Simulation summary

TaMoCo₅Ni (P4/mmm) / PET-OMat-S (machine-learned potential) / mean atomic volume 11.8 A^3/atom
Cr₅Al₂CN₂ (R3̄m), ferromagnetic order / DFT-PBEsol / formation energy -0.35 eV atom⁻¹
GaAl₂N₃ (Amm2) / DFT-HSE06 / mean atomic volume 10.2 A^3/atom
Mn₃Ni₇ (C2/m) / DFT-HSE06 (remark: not the ground state) / calculated electronic band gap 0.00 eV
COS (R3m), at a pressure of 1 GPa / G0W0+BSE / binding energy of the first direct exciton 3.622 eV / energy of the lowest optically active exciton 7.510 eV / index of refraction at 589 nm (excitons included) 1.666; vs expt.: COS (R3m): refractive index = 1.574 (film, at 670 nm, 50 K, two-angle laser interferometry)
Cd7S5SeTe (R3m), at 4.5 GPa / DFT-r2SCAN / mean atomic volume 20.7 A^3/atom
NpOs₂Si₂ (I4/mmm) / LDA (VWN) / D(E) averaged from about 0.2 eV below to about 0.2 eV above EF 2.300 states/eV per atom / electron spin polarization in an energy window around EF 74.37 % / largest on-site spin moment 3.195 μ_B
NbW₂Mo₄ (C2/m), under uniaxial strain of -1.6% in the [001] direction / DFT-r2SCAN / unit-cell edge length a 18.36 Å / b lattice parameter 4.516 Å / unit-cell parameter c 2.708 Å / theoretical density 12.55 g/cm3 / nearest-neighbor distance averaged over all atoms 2.708 Å / minimum first-shell distance around Mo 2.708 Å
Fe₆CoSi₇ (P4/mmm) / PET-OMat-S (machine-learned potential) / bulk modulus K 230 GPa
Cd₅S₄Se (I4/m) / PET-OMat-S (machine-learned potential) / modulus of rigidity (Hill average) 33.25 GPa / Young's modulus E in the Hill approximation 86.17 GPa / single-crystal elastic constant C11 115.4 GPa / single-crystal elastic constant C12 48.08 GPa / single-crystal elastic constant C13 47.26 GPa / single-crystal elastic constant C33 116.6 GPa
Na₂AgTlF₆ (R3), at a pressure of 5 GPa / DFT-r2SCAN / me* 0.60 m₀
V₄CrS₄ (I4/m) / PET-OMat-S (machine-learned potential) / bulk modulus K 117 GPa
BaPd2In5 (Immm) / PET-OMat-S (machine-learned potential) / formation energy -0.50 eV atom⁻¹
TiCo₂PtAl₂ (Amm2) / PET-OMat-S (machine-learned potential) (remark: without LO-TO splitting) / highest phonon wavenumber at q = 0 (without LO–TO splitting) 340 cm^-1
Fe₄Pt₃Ni (Pmmm) / SCAN / formation energy -0.41 eV atom⁻¹
Li₅HF₄ (R3̄m), +3% (0001) biaxial strain / DFT-HSE06 / (0001) out-of-plane strain -0.932 %
TiS3 (P21/m), +1.5% shear strain between [010] and [001] / SCAN+rVV10 / E_strain -0.726 meV per atom / shear stress σs -0.037 GPa
GaPO₄ (I4₁/a), at a pressure of 6 GPa / DFT-r2SCAN / theoretical density 4.538 g/cm3 / nearest-neighbor distance averaged over all atoms 1.592 Å / ⟨d⟩ from the Ga site to its 4 NNs 1.852 Å; vs expt.: GaPO4 (trigonal, P3121) at ambient pressure: density = 3.567 g/cm³
CsRb₂MnO₄ (I4̄2m), at a pressure of 0.5 GPa / LAK / magnetic moment 0.25 Bohr magnetons per atom
Pu₂Rh₂In (P4/mbm), sheared by +1.5% between the [110] and [001] axes / DFT-PBEsol / D(E) averaged from about 0.2 eV below to about 0.2 eV above EF 2.711 states/eV per atom / electron spin polarization in an energy window around EF 82.64 % / largest on-site spin moment 4.570 μ_B / E_strain 0.464 meV per atom / shear stress σs 0.497 GPa
cubic KTaO₃, biaxially strained by +2% in the (110) plane, cell otherwise fixed / DFT-HSE06 / calculated minimum direct band gap 3.978 eV / E_strain 14.99 meV per atom / ⟨σ∥⟩ (tension positive) 9.307 GPa; vs expt.: unstrained KTaO3 (Pm-3m): smallest direct gap = 4.15 eV (295 K, spectroscopic ellipsometry)
TaCu (Pm-3m) / PET-OMat-S (machine-learned potential) / modulus of rigidity (Hill average) 25.21 GPa / Young's modulus E in the Hill approximation 72.34 GPa / single-crystal elastic constant C11 188.4 GPa / single-crystal elastic constant C12 183.5 GPa / single-crystal elastic constant C44 72.70 GPa / Poisson's ratio (Voigt–Reuss–Hill average) 0.435
wurtzstannite Cu₂HgGeS₄, +2.25% (010) biaxial strain / DFT-r2SCAN / mean atomic volume 20.4 A^3/atom; vs expt.: unstrained Cu2HgGeS4 (I-42m): volume = 19.84 Å³/atom (diffraction)
Si₂H₇NS (Cc), +1.5% (001) biaxial strain / DD-r²SCANH / calculated minimum direct band gap 5.302 eV